Computed values

When Sn4S3SeTe4 (space group P3m1, no. 156) ([11-20]–[1-100] shear strain: +1.8%) is calculated with PBE+D3(BJ), the avg. NN distance r_NN is 2.761 Å, the smallest first-neighbour distance of tellurium is 2.924 Å and the maximum distance from Te to its first-shell neighbors is 2.941 Å.
When α-Al2O3 ((0001)-plane biaxial strain: -3.6%) is calculated with LAK, the effective mass of electrons is 0.40 m_e.
We ran EAM (force field) on CsCl-type CuZr (under uniaxial strain of -0.5% in the [110] direction) and found that its energy relative to the unstrained structure is 0.220 meV per atom and its σ (uniaxial, tension positive) is -0.846 GPa.
We ran SCAN on a sheet of WTe2 and found that its conduction band minimum below the vacuum level is 3.6 eV.
When CaLuNH2 (space group P-6m2, no. 187) is calculated with PBE+D3(BJ), the mean atomic volume is 20 Å^3/atom.
When CoFeNi2 (space group P4mm, no. 99) is calculated with MACE-MPA-0 (machine-learned potential) (remark: without LO-TO splitting), the top zone-centre optical mode is 248 cm^-1.
We ran DFT-PBEsol on Cd2SSe (space group P3m1, no. 156) (P3m1 ordered phase, 33% dissimilar pairs) and found that its mean atomic volume is 26 Å^3/atom.
We ran DFT-PBE on Rb2PdAgF6 (space group I4/mmm, no. 139) (under uniaxial strain of -3% in the [001] direction) and found that its DOS near E_F (about ±0.2 eV) is 0.380 states/eV per atom.
When AuCuSn2 (space group P3m1, no. 156) ((0001)-plane biaxial strain: -2.4%) is calculated with DFT-PBEsol, the DOS near E_F (about ±0.4 eV) is 0.328 states/eV per atom and the average in-plane stress (tensile positive) is -4.324 GPa.
When HfZrS4 (space group R-3m, no. 166) is calculated with PET-OMat-S (machine-learned potential), the mean atomic volume is 19 Å^3/atom.
When LaOI (P4/nmm) is measured, the volume is 26.12 Å³/atom (diffraction). We ran DFT-PBEsol on PbFCl-type LaOI (space group P4/nmm) (remark: doubtful: it relaxed to a cell whose proportions differ from the given one's by over 8%) and found that its mean atomic volume is 26 Å^3/atom.
As measured, SiC (27-layer polytype, R3m) has a volume of 10.34 Å³/atom (diffraction). We ran PET-MAD-S 1.6 (machine-learned potential) on SiC (space group P-6m2, no. 187) and found that its mean atomic volume is 9 Å^3/atom.
We ran Stillinger-Weber (force field) on CdHg4Te5 (space group I-4m2, no. 119) and found that its mean atomic volume is 34 Å^3/atom.
We ran GFN1-xTB (tight binding) on SnSi3Ge4 (space group Amm2, no. 38) ((010)-plane biaxial strain: +2.4%, cell clamped out of plane) and found that its energy relative to the unstrained structure is 13.29 meV per atom and its average in-plane stress (tensile positive) is 3.419 GPa.
Experimentally, CoAl (B2, Pm-3m) has a formation enthalpy of -108.4 kJ/mol. We ran DFT-PBEsol on CoAl (space group P63/mmc, no. 194) (FM spin arrangement) and found that its heat of formation is -0.3 eV/atom.
When BaSrRu2O6 (space group Amm2, no. 38) is calculated with DFT-PBE, the magnetization M is 0.1 Bohr magnetons per atom.
When YAlS3 (space group R-3c) (at 2.5 GPa) is calculated with DFT-PBEsol, the enthalpy relative to the Pm-3m phase is -341.9 meV per atom.
When La2ScAlO6 (space group P4/mmm, no. 123) (external pressure of 4 GPa) is calculated with DFT-HSE06, the theoretical lowest direct bandgap is 4.364 eV.
When Ta3Al3C5 (space group P63/mmc) (at 5 GPa) is calculated with DFT-r2SCAN, the DOS near E_F (about ±0.4 eV) is 0.235 states/eV per atom.
Experimentally, PtGe (Pnma) has a formation enthalpy of -91 kJ/mol (by direct synthesis calorimetry). When MnP-type PtGe is calculated with rSCAN (remark: doubtful: it includes the strain energy of another functional's geometry), the heat of formation is -0.5 eV/atom.
We ran DFT-PBEsol on CsCuBr3 (space group C2221, no. 20) ((010)-plane biaxial strain: -1.5%) and found that its theoretical lowest direct bandgap is 0.320 eV.
When a freestanding sheet of GeSe2 (+0.8% in-plane biaxial strain) is calculated with DFT-r2SCAN, the avg. NN distance r_NN is 2.568 Å, the vertical distance between the top and bottom atoms is 2.964 Å, the smallest first-neighbour distance of selenium is 2.568 Å and the maximum distance from Se to its first-shell neighbors is 2.568 Å.
When Pb3Zr2TiO9 (space group Amm2, no. 38) ((100)-plane biaxial strain: -1.5%) is calculated with DFT-PBE, the theoretical band gap is 2.7 eV.
We ran SevenNet-l3i5 (machine-learned potential) on Sr2CaRu3O9 (space group P4/mmm, no. 123) and found that its Hill-averaged shear modulus G_H is 52.48 GPa, its Hill-averaged Young's modulus is 141.2 GPa, its elastic constant C11 is 227.7 GPa, its elastic constant C12 is 118.5 GPa, its elastic constant C13 is 114.5 GPa and its elastic constant C33 is 217.2 GPa.